Simulation summary

| Crystal | Space group | Case | experiment | Functional | Remark | Electron affinity [eV] |
|---|---|---|---|---|---|---|
| zinc-blende ZnSe | - | (110) surface plane, 11.9 Å film | electron affinity = 4.12 eV ((110) face, photoemission ionisation energy minus band gap) | GGA-PBE | - | 3.86 |
| Zn5SeTe4 | Imm2 | (100) surface, 8.5 Å film | - | PBE+D3 | - | 2.98 |
| Cd4BeSe2Te3 | Cm, no. 8 | (010) surface plane, 4.3 Å film | - | HSE06@PBE | - | 3.25 |
| wurtzite indium monoantimonide | - | (10-10) surface plane, 4.0 Å film | InSb (F-43m): electron affinity = 4.59 eV | GGA-PBEsol | - | 3.73 |
| ZrMgSb2 | R-3m, no. 166 | (11-20) surface plane, 4.0 Å film | - | GGA-PBEsol | - | 4.22 |
| Si3GeSn2 | Imm2, no. 44 | (100) surface plane, 4.1 Å film, hydrogen-capped | - | r²SCAN | - | 3.43 |
| CsBrF | I4/mmm, no. 139 | (110) surface plane, 6.1 Å film | - | GGA-PBEsol | - | 2.87 |
| Sn3ZrS8 | P2/m, no. 10 | nanosheet, 1 layer | - | HSE06@PBE | - | 5.45 |
| ScSbSe2Te | R3m, no. 160 | nanosheet, 2 layers | - | LDA | doubtful | 5.79 |
| In2CTe | R3m, no. 160 | (11-20) surface plane, 7.9 Å film | - | GGA-PBE | - | 3.97 |
| Al2GaP3 | I-4m2, no. 119 | (100) surface plane, 5.8 Å film | - | r²SCAN | - | 5.13 |
| ordered Ga0.5Al0.5As0.5Sb0.5 | P3m1, no. 156 | (11-20) surface plane, 8.5 Å film | - | LDA | - | 4.24 |
| low quartz (silicon(IV) oxide) | - | (0001) surface plane, 9.2 Å film | SiO2 (amorphous): electron affinity = 0.9 eV (300 K, approximate) | HSE06@PBE | - | 4.27 |
| KI (potassium iodide) | Fm-3m, no. 225 | (001) surface plane, 18.0 Å film | KI (Fm-3m): electron affinity = 1.1 eV | LAK | - | 1.62 |
| rock-salt caesium chloride | - | (110) surface plane, 22.5 Å film | - | SCAN | - | 0.91 |
| SC16 gallium monoarsenide | - | (001) surface plane, 3.5 Å film | GaAs (F-43m): electron affinity = 4.07 eV (300 K) | GGA-PBE | - | 3.78 |
| GaSe (gallium monoselenide) | - | nanosheet | - | GGA-PBE | - | 3.27 |
| Cu2O | Pn-3m | (111) surface, 9.8 Å film | Cu2O (cuprite, Pn-3m): electron affinity = 3.1 eV (300 K, approximate) | GGA-PBEsol | - | 4.29 |
| α-aluminum(III) oxide | R-3c, no. 167 | (0001) surface plane, 4.3 Å film | Al2O3 (phase not stated): electron affinity = 1 eV | HSE06@PBE | - | 1.84 |
| CdSb (cadmium monoantimonide) | Pbca, no. 61 | (001) surface plane, 4.4 Å film | - | LDA | - | 3.66 |
| SiC (carborundum) | P-6m2, no. 187 | nanosheet, 1 layer | SiC (6H, P63mc): electron affinity = 3.8 eV | LAK | - | 2.26 |
| ordered Sc0.6In0.4N | Immm, no. 71 | (010) surface plane, 4.6 Å film | - | GGA-PBEsol | - | 3.03 |
| FeSi (iron monosilicide) | - | slab model of the (001) surface, about 9 Å thick, with Pd for the outermost Fe | - | r2SCAN+rVV10 | doubtful | 4.55 |
| cubic aluminium arsenide | - | (110) surface plane, 4.1 Å film | AlAs (F-43m): electron affinity = 3.5 eV (300 K) | GGA-PBE | - | 3.70 |